DFT results

When ScBiO3 (space group C2/m) is calculated with r2SCAN+D3(BJ), the volume is 14 Å^3/atom. When ScBiO3 (C2) is measured, the volume is 13.73 Å³/atom (diffraction). When GaAs (space group I4mm) is calculated with GAM, the volume is 22 Å^3/atom. Measurements on GaAs (F-43m) find a volume of 22.59 Å³/atom (diffraction). When SnPbHf2O6 (space group R3m) is calculated with DFT-PBEsol, the volume is 14 Å^3/atom. We ran GFN1-xTB (tight binding) on SnSiGe2 (space group Pmm2) (uniaxial [100] strain of -1.6%) and found that its volume is 25 Å^3/atom. When Y4Te3Se5 (space group Fmm2) is calculated with DFT (LDA), the volume is 24 Å^3/atom. When Mg5Zr3 (space group I4/mmm) is calculated with MS2, the volume is 22 Å^3/atom. When RhPt2Zn (space group Cmmm) is calculated with OFR2, the volume is 14 Å^3/atom. We ran DFT-PBEsol on MgZn3Si4As8 (space group P1) and found that its volume is 22 Å^3/atom.